Compound, Symmetry, System, Functional, Result, measured
Ti4AlBi2, I4/mcm, -, r2SCAN, γ (most stable face and termination) 0.50 J m-2; work function Φ for the most stable facet and termination 4.69 eV, -
Y5Ga3, P6_3/mcm, -, r2SCAN, volume 27 Å³/atom, Y5Ga3 (P4/ncc): volume = 25.85 Å³/atom (diffraction)
PbTe7S8O32, P1, -, HSE06, ΔHf -0.9 eV/atom, -
BaCu, P6_3/mmc, -, vdW-DF3-opt2, total magnetic moment per atom 0.0 μ_B/atom, -
beta-NaFeO2-type CdGeN2, -, -, HSE06, calculated Eg^dir 2.28 eV; calculated fundamental gap including spin–orbit effects 2.28 eV, -
Ta3C, R-3m, O at infinite dilution, r2SCAN, ΔH_sol(O on C site) -3.74 eV; enthalpy of solution of O substituting for C at the solubility limit 0.63 eV; relaxation volume of O on the C site -0.8 Å³, -
Tl3AsO4, P6_3, "neutral oxygen vacancy, O-rich conditions", r2SCAN+rVV10, energy of formation 2.5 eV, -
BaCeO3, Pm-3m, (210) surface, r2SCAN+rVV10, surface energy σ 1.1 J m-2, -
Ca4LaO(BO3)3, Cm, -, r2SCAN, volumetric mass density 3.52 g/cm3; signed distance to the hull of all other phases (positive above) 1 meV/atom; crystal binding energy relative to isolated atoms 6.49 eV/atom, -
β-Si3N4, -, -, HSE06, calculated Eg^dir 6.00 eV, "Si3N4 (Fd-3m): band gap = 4.85 eV (powder, soft X-ray emission and absorption)"
Ti2Ge3Si, Pmma, (112) surface, r2SCAN, surface energy σ 1.3 J m-2, -
TaNiB, Cmcm, -, r2SCAN, E_ads(F) from r2SCAN -1.04 eV, -
B6P, R-3m, -, HSE06, calculated band-gap energy 3.2 eV, "band gap = 3.3 eV (boron carbide type, 300 K, indirect, E perpendicular to c, optical absorption)"
PrTa3O9, P2_1/m, -, r2SCAN, ΔHf -3.3 eV/atom, -
La2Si3O9, P6_3/m, -, r2SCAN, ΔHf -3.4 eV/atom, -
CsCl-type LiAg, -, -, r2SCAN, volumetric mass density 6.14 g/cm3; crystal binding energy relative to isolated atoms 2.38 eV/atom; electronic density of states at the Fermi level N(EF) 0.277 per eV per atom, density = 5.99 g/cm³ (CsCl type)